First-principles data

Within PBE, Ti3NdSb4 (Fmmm, No. 69) is found to have a D_calc of 7.15 g/cm^3, a formation energy with respect to competing phases of -35 meV atom⁻¹ and a N(E_F) of 0.39 per eV per atom. Within r2SCAN+rVV10, Tl2ThPo3 (C2/m, No. 12) is found to have an E_form of -0.70 eV per atom. GaMn3Li2O8 (C2/m, No. 12) was studied in r2SCAN+U, where its average volume per atom equals 10.0 Å³/atom. Within r2SCAN+rVV10, La3BiO4Cl4 (Amm2) is found to have a rigidity modulus of 39 GPa and an elastic modulus of 100 GPa. PtBrCl (Pmn2_1, No. 31) was studied in HSE06 with spin-orbit coupling, where its calculated E_g equals 2.21 eV. SnBaCs2Te4 (I-42m, No. 121) was studied in r2SCAN, where its D_calc equals 4.81 g/cm^3, its formation energy with respect to competing phases equals 35 meV atom⁻¹ and its atomisation energy per atom equals 3.13 eV per atom. BiRbS2 (P6_3/mmc, No. 194) was studied in r2SCAN, where its average volume per atom equals 29.1 Å³/atom. Within PBE, Eu2O2HCl (C2/m, No. 12) is found to have a D_calc of 5.67 g/cm^3, a formation energy with respect to competing phases of 100 meV atom⁻¹, an atomisation energy per atom of 4.59 eV per atom and a N(E_F) of 0.13 per eV per atom. Within PBE, B2 RhFe (Pm-3m, No. 221) is found to have a calculated E_g of 0.00 eV. Zn12Nd2CaBa3 (Imm2, No. 44) was studied in r2SCAN, where its E_form equals -0.31 eV per atom. Within PBE, Ta4VSi3 (I4/mcm) (no spin) is found to have an E_form of -0.64 eV per atom. orthorhombic perovskite CoCaO3 was studied in r2SCAN+U, where its E_form equals -1.89 eV per atom. CdMn3O4 (R-3m) (start: r²SCAN) was studied in spin-polarised G0W0@r2SCAN, where its r²SCAN-based G₀W₀ offset of the lowest unoccupied d level above the conduction band edge equals 3.05 eV. When TiCl3 (R-3) is measured, the volume is 24.04 Å³/atom (diffraction). Within r2SCAN+rVV10, TiCl3 (Pmmn, No. 59) (NSP calculation) is found to have an average volume per atom of 23.6 Å³/atom. aurivilliusite (Hg2OI) was studied in PBE, where its E_form equals -0.29 eV per atom. Within PBEsol, CrFeTe (F-43m, No. 216) is found to have a D_calc of 8.21 g/cm^3 and a N(E_F) of 1.11 per eV per atom. Within PBE, Tl4CsI5 (C2/m, No. 12) is found to have an E_form of -0.85 eV per atom. Within r2SCAN+U, Cr2O3F (Pmc2_1, No. 26) is found to have an E_form of -2.32 eV per atom. ThCa2O4 (Pbam, No. 55) was studied in r2SCAN+rVV10, where its E_form equals -3.56 eV per atom. Ir4CeB4 (P4_2/n, No. 86) was studied in r2SCAN, where its absolute value of the spin polarization at E_F equals 0.0 %. Within r2SCAN, K2NiC2O6 (R-3m, No. 166) is found to have a D_calc of 3.28 g/cm^3, a formation energy with respect to competing phases of 28 meV atom⁻¹ and an atomisation energy per atom of 5.17 eV per atom. In the lab, TlF (Pma2) shows a volume of 21.63 Å³/atom (diffraction). Within PBE, TlF (F-43m, No. 216) is found to have an average volume per atom of 29.2 Å³/atom. Within HSE06, CuK2F4 (I4/mmm, No. 139) is found to have a calculated minimum vertical gap between the valence and conduction bands of 3.74 eV. As measured, Sn (I41/amd) has a cohesive energy of 3.12 eV per atom (0 K). As measured, Sn (white (β), I41/amd) has a density of 7.28 g/cm³ (298 K). Sn (R-3, No. 148) was studied in r2SCAN, where its D_calc equals 6.26 g/cm^3, its formation energy with respect to competing phases equals 99 meV atom⁻¹, its atomisation energy per atom equals 3.16 eV per atom and its N(E_F) equals 0.15 per eV per atom.